{"compound": "SnCs2I6", "space_group": "Fm-3m, cubic", "system": "(111) surface plane, t_film = 7.0 Å", "method": "HSE06@PBE", "calculated direct gap E_g,dir [eV]": 1.460}
{"compound": "InAlPAs", "space_group": "R3m", "method": "RPBE+D3", "calculated direct gap E_g,dir [eV]": 0.746}
{"compound": "ScN", "system": "(001) slab, thickness ≈ 11 Å, In substituted for the outermost Sc", "method": "HSE06", "calculated direct gap E_g,dir [eV]": 1.370}
{"compound": "ordered InCl0.5Br0.5", "space_group": "Amm2, orthorhombic", "system": "nanosheet, 2 monolayers", "method": "HSE06@PBE", "calculated direct gap E_g,dir [eV]": 2.075}
{"compound": "ordered Mg0.5Zn0.5O", "space_group": "P4/mmm, tetragonal", "system": "(110) surface plane, t_film = 6.4 Å", "method": "HSE06@PBE", "calculated direct gap E_g,dir [eV]": 4.226, "observed": "Mg0.5Zn0.5O (alloy, P63mc): band gap 4.5 eV (film)"}
{"compound": "MgZn2O3", "space_group": "Immm", "method": "HSE06@PBE", "calculated direct gap E_g,dir [eV]": 4.322, "observed": "MgZn2O3 (alloy, P63mc): band gap 3.99 eV (film, optical transmission)"}
{"compound": "arsenopyrite (FeAsS)", "method": "HSE06", "calculated direct gap E_g,dir [eV]": 1.709, "observed": "band gap 0.78 eV"}
{"compound": "AlIn2P2Sb", "space_group": "Imm2, orthorhombic", "system": "(100) surface plane, t_film = 10.5 Å", "method": "PBEsol", "calculated direct gap E_g,dir [eV]": 0.946}
{"compound": "Nb2O5", "space_group": "Pmmn", "method": "HSE06@PBE", "calculated direct gap E_g,dir [eV]": 4.914, "observed": "Nb2O5 (orthorhombic T-phase, Pbam): band gap 3.42 eV (powder, UV-vis spectroscopy)"}
{"compound": "In5AlAs6", "space_group": "Cm, monoclinic", "system": "(010) surface plane, t_film = 12.8 Å", "method": "PBEsol", "calculated direct gap E_g,dir [eV]": 0.727}
{"compound": "BiSbTe3", "space_group": "R3m, rhombohedral", "system": "nanosheet, 3 monolayers", "method": "HSE06+D3(BJ)", "calculated direct gap E_g,dir [eV]": 0.564}
{"compound": "Ga2AlPAs2", "space_group": "I-4m2", "system": "(100) surface, 4.0 Å film", "method": "r2SCAN", "calculated direct gap E_g,dir [eV]": 2.011}
{"compound": "Ba2TiO4", "space_group": "I4/mmm", "system": "(001) surface, 13.5 Å film", "method": "HSE06", "calculated direct gap E_g,dir [eV]": 3.266}
{"compound": "orthorhombic ZnSiN2", "system": "(100) surface plane, t_film = 13.1 Å", "method": "HSE06@PBE", "calculated direct gap E_g,dir [eV]": 3.534}
{"compound": "wurtzite InAs", "system": "(10-10) surface plane, t_film = 18.7 Å", "method": "PBE", "calculated direct gap E_g,dir [eV]": 0.341, "observed": "InAs (wurtzite, P63mc): band gap 0.44 eV (nanostructure, 300 K, polarized photocurrent spectroscopy)"}
{"compound": "SnPbBr4", "space_group": "C2/m, monoclinic", "method": "PBE0@PBE", "calculated direct gap E_g,dir [eV]": 3.673}
{"compound": "SnGeN2", "space_group": "Ima2", "system": "(010) surface, 7.8 Å film", "method": "HSE06@PBE", "calculated direct gap E_g,dir [eV]": 2.543}
{"compound": "4H-SnS2", "method": "PBEsol+D3(BJ)", "calculated direct gap E_g,dir [eV]": 1.403, "observed": "SnS2 (CdI2 type, P-3m1): smallest direct gap 2.88 eV (single crystal, forbidden direct transitions, optical absorption)"}
{"compound": "zinc-blende GaAs", "space_group": "F-43m", "method": "HSE06@PBE", "calculated direct gap E_g,dir [eV]": 0.866, "observed": "band gap 1.4 eV (zincblende)"}
{"compound": "CsO3Cl", "space_group": "Pmn21, orthorhombic", "system": "(100) surface plane, t_film = 6.6 Å", "method": "r2SCAN", "calculated direct gap E_g,dir [eV]": 6.033}
{"compound": "skippenite (Bi2Se2Te)", "system": "nanosheet, 3 monolayers", "method": "PBE+D3(BJ)", "calculated direct gap E_g,dir [eV]": 0.642, "observed": "bulk Bi2Se2Te (alloy, R-3m): band gap 0.25 eV (ARPES at 10-80 K)"}
{"compound": "ordered In0.6Al0.4P", "space_group": "R3m, rhombohedral", "system": "(11-20) surface plane, t_film = 8.2 Å", "method": "PBEsol", "calculated direct gap E_g,dir [eV]": 1.578, "observed": "In0.6Al0.4P (alloy, P63mc): band gap 2.23 eV (nanostructure, 300 K, photoluminescence)"}
{"compound": "SnO", "space_group": "Pmn21, orthorhombic", "system": "nanosheet, 2 monolayers", "method": "HSE06@PBE", "calculated direct gap E_g,dir [eV]": 3.062, "observed": "bulk SnO (P4/nmm): smallest direct gap 2.27 eV"}
{"compound": "rhombohedral WS2", "system": "nanosheet, thickness 1 layer", "method": "PBE", "calculated direct gap E_g,dir [eV]": 1.929, "observed": "bulk WS2 (3R, R3m): smallest direct gap 2.06 eV (77 K, A exciton transition energy, exciton binding not added)"}